| Formula | Symmetry | Case | Functional | Remark | Result | observed |
|---|---|---|---|---|---|---|
| MgGa2GeO6 | R-3 | - | LDA | - | calculated smallest direct gap 3.582 eV | - |
| SrBa₂O₃ | Immm, no. 71 | ordered variant in Imm2 | rigid-ion Morse (force field) | - | volume 20 Å³ per atom | - |
| PbTi₃O | Pm3̄m, no. 221 | - | TM | - | formation energy -1.1 eV per atom | - |
| Co₂NbSb | Fm3̄m, no. 225 | - | r²SCAN | - | volume 15 Å³ per atom | - |
| ordered RbK₀.₅Na₀.₅CuSb | Pm, no. 6 | - | r²SCAN | - | electron effective mass 0.49 electron masses | - |
| C₁₀H₈N₂S | P1̄, no. 2 | under 1.5 GPa | MACE-MPA-0+D3(BJ) (machine-learned potential) | doubtful: it relaxed to a cell whose proportions differ from the given one's by over 8% | volume 10 Å³ per atom | C10H8N2S (P-1) at ambient pressure: volume 10.49 Å³/atom (120 K, diffraction) |
| Sc₅LuSe₄O₄ | P1̄, no. 2 | - | r²SCAN | - | density of states within about 0.4 eV of the Fermi level 0.277 states/eV per atom | - |
| lutetium sulfide | Pnma, no. 62 | - | GGA-PBEsol | - | electron effective mass 0.39 electron masses | - |
| LuYSi₂ | Amm2, no. 38 | - | r²SCAN | - | formation energy -0.9 eV per atom | - |
| Ge₄RuP₄ | P1, no. 1 | - | MACE-MPA-0+D3(BJ) (machine-learned potential) | without LO-TO splitting | highest zone-center phonon 380 cm⁻¹ | - |
| NbSeBr₂ | C2, no. 5 | - | MACE-MPA-0+D3(BJ) (machine-learned potential) | doubtful: it relaxed to a cell whose proportions differ from the given one's by over 8% | bulk modulus 34 GPa | - |
| TaScSr₂O₆ | P4/mmm, no. 123 | - | GGA-PBEsol | doubtful | electron effective mass 0.43 electron masses | - |
| Ga₄AuPdSc₂ | Amm2, no. 38 | - | WC | doubtful: it includes the strain energy of another functional's geometry | formation energy -0.7 eV per atom | - |
| Ba2Lu2O5 | P4/mmm | - | SOGGA | - | volume 17 Å³ per atom | - |
| Y3ZnGa2 | I4/mmm | I4/mmm order with 56% unlike pairs | GGA-PBEsol | - | formation energy -0.6 eV per atom | - |
| ZrCdN₂ | I4₁/amd, no. 141 | - | LDA | - | lowest optical phonon at the zone centre (negative if imaginary) -56.11 cm⁻¹ | - |
| Sn₃MgO₄ | I4mm, no. 107 | shear strain of +3.6% between the [110] and [001] directions | r2SCAN+D3(BJ) | - | calculated band gap 1.1 eV | - |
| W₂PbBa₃O₆F₈ | P1, no. 1 | - | r2SCAN0 | - | calculated band gap 5.8 eV | - |
| In₃BP₄ | Imm2, no. 44 | - | r²SCAN | - | volume 23 Å³ per atom | - |
| 1T-SnSe2 | P-3m1 | - | rev-vdW-DF2 | - | energy relative to the P21/c structure -83.75 meV/atom | - |
| Sb₄N₆S | Pnnm, no. 58 | - | GGA-PBEsol | without LO-TO splitting | highest zone-center phonon 847 cm⁻¹ | - |
| Mo₂VSe₂Te₄ | P3m1, no. 156 | cell parameters taken from HfMo₂Se₂Te₄ | HISS | - | largest spin moment on one atom 1.780 μB | - |
| Al₂CuIr | Cmme, no. 67 | under uniaxial strain of -0.8% in the [010] direction | r²SCAN | - | longest distance from Al to its first shell of neighbours 3.114 Å; mean transverse strain 0.191 % | - |
| Al₂CuCoRu₂Ti₂ | P4̄m2, no. 115 | P4̄m2 atomic arrangement with 33% mixed pairs | r2SCAN+rVV10 | - | calculated band gap 0.0 eV | - |